Calculated properties

compound	symmetry	case	method	result	experiment
SrScSb	No. 139	point defect Ti_{Sc}, 1 out of 10	r²SCAN	unit cell dimension a 4.634 Å; c-axis length 16.87 Å; average nearest-neighbor distance at the 8-coordinate dopant site 3.137 Å; relative change in mean atomic volume -0.520 %	-
SrPdAs	P63/mmc	Ag substituting for Pd, 1 in 8	r²SCAN	unit cell dimension a 4.308 Å; c-axis length 8.920 Å; average nearest-neighbor distance at the 3-coordinate dopant site 2.546 Å; relative change in mean atomic volume 0.651 %	-
ZrSi₂O₆	No. 15	point defect S_{O} (site 3 of 3), 1 out of 24	HSE06	unit cell dimension a 10.07 Å; length of lattice vector b 9.112 Å; c-axis length 5.496 Å; average nearest-neighbor distance at the 2-coordinate dopant site 2.083 Å; relative change in mean atomic volume 2.732 %	-
EuH₂	No. 62	-	PBEsol	unit cell dimension a 5.932 Å; length of lattice vector b 3.628 Å; c-axis length 6.902 Å; crystallographic density Dx 6.886 g/cc; average nearest-neighbor distance 2.345 Å; shortest nearest-neighbor distance 2.285 Å	a = 6.239, b = 3.796, c = 7.196 Å (diffraction, on the paper's own axes)